Calculated properties

Crystal & Symmetry & System & Functional & Remark & Result & experiment \\
\hline
RbAg2TlSe2 & C2/m, No. 12 & - & HSE & - & atomic volume 28.7 Å³ per atom & - \\
Sc5Co4Pb & P4/mmm, No. 123 & - & GGA-PBEsol & - & single-crystal elastic constant C44 30.74 GPa; VRH Poisson's ratio 0.312; polycrystalline longitudinal sound velocity 4.712 km/s; transverse sound velocity vt of the polycrystalline aggregate 2.462 km/s; Debye temperature from elastic constants 322.4 K & - \\
Sc4AgNi2Li & R-3m & - & r²SCAN+rVV10 & - & formation energy from the elements -0.25 eV/atom & - \\
GaSb & P2/m & on the lattice of GaBi & HSE & - & density of states N(E) averaged over approximately EF ± 0.2 eV 0.422 states/eV per atom; average Fermi velocity 11.31 10⁵ m/s & - \\
W3NbS7Se & - & atomically thin sheet & SCAN & doubtful & work function 5.81 eV & - \\
ZrGeO4 & Cmmm, No. 65 & - & r²SCAN & - & hole effective mass mh* harmonically averaged over directions 1.709 m_0; shear modulus (VRH average) 113.0 GPa; Young's modulus (Voigt–Reuss–Hill average) 290.9 GPa; VRH Poisson's ratio 0.287; polycrystalline longitudinal sound velocity 8.179 km/s & - \\
double perovskite Ba2YNbO6 & - & +1% uniaxial strain parallel to [111] & HSE06@PBE & - & calculated Eg^dir 4.872 eV & unstrained Ba2YNbO6 (Fm-3m): band gap 3.8 eV (powder, diffuse reflectance) \\
KInP2S7 & C2, No. 5 & under an applied pressure of 1 GPa & r²SCAN & - & CBM effective mass 1.48 m_0 & - \\
Co5Pd & P-3m1, No. 164 & in the Ir5Pd lattice & GGA-PBEsol & - & calculated energy gap 0.00 eV & - \\
ScInO3 & R-3 & - & SCAN & - & calculated energy gap 3.55 eV & - \\
Ba4NiSbO8 & Cmmm & - & HSE & - & calculated energy gap 1.61 eV & - \\
RuAg2CuO4 & P2/m, No. 10 & - & HSE & doubtful & net magnetic moment μ 0.12 μ_B/atom & - \\
Al4GaSb5 & I-4 & - & PBEsol+D3 & - & hole effective mass mh* harmonically averaged over directions 0.155 m_0 & - \\
TiZrN2 & C2/m, No. 12 & +1.6% uniaxial strain parallel to [010] & PET-OMAD-S (machine-learned potential) & - & atomic volume 10.6 Å³ per atom & - \\
CS2 & Pbcn, No. 60 & under an applied pressure of 2 GPa & rVV10 & - & hole effective mass mh* harmonically averaged over directions 0.787 m_0 & - \\
HfBi & P6_3/mmc, No. 194 & - & PET-OMAD-S (machine-learned potential) & - & lowest q = 0 optical phonon frequency ν_opt (minus sign if imaginary) 58.35 1/cm & - \\
YFe2GeP & I4mm & +1.2% uniaxial strain along [110] & DFT-LDA & - & density of states N(E) averaged over approximately EF ± 0.2 eV 0.551 states/eV per atom & - \\
Ti4CoCu8Al3 & P4/mmm, No. 123 & under an applied pressure of 16 GPa & GGA-PBEsol & - & net magnetic moment μ 0.16 μ_B/atom & - \\
NiAs-type TiSb & P63/mmc & - & r²SCAN & - & atomic volume 22.0 Å³ per atom & volume 22.91 Å³/atom (diffraction) \\
Co7Ni3 & C2/m & - & MACE-MPA-0 (machine-learned potential) & - & shear modulus (VRH average) 115.3 GPa; Young's modulus (Voigt–Reuss–Hill average) 294.2 GPa; VRH Poisson's ratio 0.276; polycrystalline longitudinal sound velocity 6.458 km/s; transverse sound velocity vt of the polycrystalline aggregate 3.594 km/s; Debye temperature from elastic constants 536.6 K & - \\
Ba2SnAs2 & Immm, No. 71 & - & r²SCAN & - & formation energy from the elements -0.99 eV/atom & - \\
CdZn3S4 & P-4m2, No. 115 & - & HSE & doubtful: it includes the strain energy of another functional's geometry & formation energy from the elements -0.87 eV/atom & - \\
Au2CuSnTe4 & I-42m, No. 121 & - & r²SCAN+SOC & - & density of states N(E) averaged over approximately EF ± 0.2 eV 0.427 states/eV per atom & - \\
Mo2C & Pnma & - & GAM & - & density of states N(E) averaged over approximately EF ± 0.4 eV 0.540 states/eV per atom & - \\